Calculated properties

Calculations on Al$_{2}$SiO$_{5}$ (C2/c) with r2SCAN yield a mean atomic volume of 8.4 Å³/atom. As measured, Al2SiO5 (P-1) has a volume of 9.17 Å³/atom (diffraction).
Calculations on LiBaAs (P63/mmc) with PBE yield a mean atomic volume of 27.5 Å³/atom.
With r2SCAN+rVV10, we obtain for BaHgTe2 (R-3m) a mean atomic volume of 52.5 Å³/atom.
With r2SCAN+rVV10, we obtain for Mn$_{2}$WO$_{6}$ (P4$_{2}$/mnm) a mean atomic volume of 10.5 Å³/atom.
With r2SCAN+U, we obtain for CrRuO4 (I41md) a mean atomic volume of 10.3 Å³/atom.
With HSE06, we obtain for scheelite LaNbO$_{4}$ a mean atomic volume of 14.1 Å³/atom. Measurements on LaNbO4 (C2/c) find a volume of 13.95 Å³/atom (diffraction).
With r2SCAN+rVV10, we obtain for Cs$_{2}$NaVO$_{4}$ (P2$_{1}$/m) a mean atomic volume of 18.9 Å³/atom. When it is measured, the volume is 20.14 Å³/atom (diffraction).
With r2SCAN, we obtain for Cs3Au3Sb2 (I-43m) a mean atomic volume of 36.6 Å³/atom.
With r2SCAN, we obtain for Co$_{2}$FeAl (I4/mmm) a mean atomic volume of 11.3 Å³/atom.
With PBE, we obtain for LuPt$_{3}$ (P6$_{3}$/mmc) a mean atomic volume of 17.1 Å³/atom. Experiment gives LuPt3 (Pm-3m) a volume of 16.33 Å³/atom (diffraction).
With r2SCAN+rVV10, we obtain for K$_{2}$BaTiS$_{4}$ (I$\bar{4}$2m) a mean atomic volume of 27.2 Å³/atom.
Calculations on U$_{2}$Nb (P6/mmm) with r2SCAN yield a mean atomic volume of 19.0 Å³/atom.
With PBE, we obtain for KLaGeSe$_{4}$ (P2$_{1}$) a mean atomic volume of 32.3 Å³/atom.
Calculations on Li$_{3}$BO$_{3}$ (Cc) with r2SCAN yield a mean atomic volume of 8.9 Å³/atom. When Li3BO3 (P21/c) is measured, the volume is 8.74 Å³/atom (diffraction).
Calculations on Np2Pt2In (P4/mbm) with PBE yield a mean atomic volume of 22.5 Å³/atom.
Calculations on ThMn$_{2}$C$_{2}$ (P$\bar{3}$m1) with r2SCAN yield a mean atomic volume of 13.6 Å³/atom.
Calculations on KCrCl3 (C2/c) with r2SCAN+U+rVV10 yield a mean atomic volume of 25.1 Å³/atom.
With r2SCANh, we obtain for LiLa$_{3}$SnS$_{7}$ (P6$_{3}$) a mean atomic volume of 23.4 Å³/atom.
Calculations on CrIr$_{3}$ZnGa (P4/nmm) with r2SCAN yield a mean atomic volume of 13.7 Å³/atom.
Calculations on CaTi4O9 (P4) with r2SCAN yield a mean atomic volume of 11.2 Å³/atom.
Calculations on NiFeCl$_{4}$ (Imma) with PBE yield a mean atomic volume of 21.5 Å³/atom.
Calculations on HBrO$_{3}$ (Cc) with r2SCAN+D4 yield a mean atomic volume of 12.8 Å³/atom.
With r2SCAN+rVV10, we obtain for RbNaTiO$_{3}$ (C2/c) a mean atomic volume of 14.6 Å³/atom.
With PBEsol, we obtain for Ac$_{2}$CuGa (Fm$\bar{3}$m) a mean atomic volume of 27.5 Å³/atom.